{"compound": "6H-ZnS", "space_group": "P6_3mc, No. 186", "system": "+3% uniaxial strain along [11-20]", "method": "hybrid DFT (HSE06)", "calculated smallest valence-to-conduction band gap at the same k-point [eV]": 3.214, "directionally averaged hole effective mass (harmonic mean) [m_e]": 0.441, "E(ε) − E(0) [meV atom⁻¹]": 4.460, "uniaxial stress (tension positive) [GPa]": 2.572, "observed": "unstrained ZnS (6H, P63mc): band gap 3.84 eV; unstrained ZnS (phase not stated): hole mass 0.58 m_e (300 K, zincblende and wurtzite not distinguished)"}
{"compound": "Cd2Hf3O8", "space_group": "C2/m", "method": "hybrid DFT (HSE06)", "calculated smallest valence-to-conduction band gap at the same k-point [eV]": 4.920}
{"compound": "trigonal Al3In3As2Sb4", "space_group": "P3m1, No. 156", "method": "N12-SX", "calculated smallest valence-to-conduction band gap at the same k-point [eV]": 0.299, "directionally averaged hole effective mass (harmonic mean) [m_e]": 0.171}
{"compound": "ilmenite SnZnO3", "system": "-3% uniaxial strain along [0001]", "method": "DFT (r2SCAN)", "calculated smallest valence-to-conduction band gap at the same k-point [eV]": 2.239, "observed": "unstrained SnZnO3 (R-3): band gap 3.7 eV (powder, optical absorption)"}
{"compound": "tetragonal AlBN2", "space_group": "P-4m2, No. 115", "system": "-3% biaxial strain in the (110) plane", "method": "HSE06@PBE", "calculated smallest valence-to-conduction band gap at the same k-point [eV]": 4.208}
{"compound": "tetragonal Mg2Ba2As2O", "space_group": "I4/mmm, No. 139", "method": "hybrid DFT (HSE06)", "calculated smallest valence-to-conduction band gap at the same k-point [eV]": 1.072}
{"compound": "monoclinic Na6AsPS8", "space_group": "Pm, No. 6", "system": "+2% uniaxial strain along [001]", "method": "PBE0", "calculated smallest valence-to-conduction band gap at the same k-point [eV]": 4.143}
{"compound": "rhombohedral Ag2ScNaCl6", "space_group": "R3, No. 146", "system": "at 3 GPa", "method": "DD-r²SCANH", "calculated smallest valence-to-conduction band gap at the same k-point [eV]": 5.716}
{"compound": "rhombohedral Bi2Sr3Se4Te2", "space_group": "R-3m, No. 166", "method": "DD-RSH-CAM+SOC", "calculated smallest valence-to-conduction band gap at the same k-point [eV]": 0.548}
{"compound": "CH3Cl", "space_group": "Cmc21", "system": "at 6 GPa", "method": "HSE06+D3", "calculated smallest valence-to-conduction band gap at the same k-point [eV]": 7.607}
{"compound": "triclinic C3H3N7S3", "space_group": "P-1, No. 2", "method": "PBEsol+D3", "calculated smallest valence-to-conduction band gap at the same k-point [eV]": 0.963}
{"compound": "triclinic C7H5NO5", "space_group": "P-1, No. 2", "system": "+1.6% biaxial strain in the (100) plane", "method": "r²SCAN+rVV10", "calculated smallest valence-to-conduction band gap at the same k-point [eV]": 2.676}
{"compound": "rhombohedral Be2BO3H", "space_group": "R-3c, No. 167", "system": "+1.5% biaxial strain in the (0001) plane", "method": "hybrid DFT (HSE06)", "calculated smallest valence-to-conduction band gap at the same k-point [eV]": 7.675, "directionally averaged hole effective mass (harmonic mean) [m_e]": 1.449, "E(ε) − E(0) [meV atom⁻¹]": 5.350, "mean in-plane stress (negative in compression) [GPa]": 6.165}
{"compound": "monoclinic Ga2LaAg3O6", "space_group": "C2/m, No. 12", "system": "+2% uniaxial strain along [100]", "method": "r²SCANh+SOC", "calculated smallest valence-to-conduction band gap at the same k-point [eV]": 2.101}
{"compound": "orthorhombic Al2BAs3", "space_group": "Imm2, No. 44", "system": "+0.75% shear strain between [001] and [100]", "method": "GW (G0W0@r²SCAN)", "calculated smallest valence-to-conduction band gap at the same k-point [eV]": 1.830}
{"compound": "orthorhombic ordered In0.875Al0.125Sb", "space_group": "Amm2, No. 38", "system": "-3% uniaxial strain along [010], other dimensions held", "method": "r²SCAN0", "calculated smallest valence-to-conduction band gap at the same k-point [eV]": 1.567, "E(ε) − E(0) [meV atom⁻¹]": 9.039, "uniaxial stress (tension positive) [GPa]": -2.933}